Computed values

With DFT-r2SCAN, we obtain for CoCrP (space group Pnma, orthorhombic) (remark: doubtful) a volume of 11.5 Å³/atom.
Calculations on NiFe5Hf6 (space group Immm, orthorhombic) with DFT-r2SCAN yield a volume of 15.3 Å³/atom.
With DFT-HSE06, we obtain for Cu2AuPdLu4 (space group Pm, monoclinic) a volume of 21.5 Å³/atom.
Calculations on In2CoZrHf5 (space group Amm2, orthorhombic) with DFT-PBEsol yield a volume of 20.2 Å³/atom.
With SevenNet-0 (machine-learned potential), we obtain for Co4W2Nb5Ti (space group I4/mmm, tetragonal) a volume of 15.3 Å³/atom.
Calculations on Al2La4O (space group I4/mmm, tetragonal) with DFT-r2SCAN yield a volume of 28.9 Å³/atom.
Calculations on K2SCl6 (space group Fm-3m, cubic) with DFT-PBEsol yield a volume of 24.9 Å³/atom.
Calculations on 12H polytype of CdI2 (space group P-3m1, trigonal) with r²SCAN+D3(BJ) yield a volume of 36.1 Å³/atom. When CdI2 (P3m1) is measured, the volume is 35.47 Å³/atom (diffraction).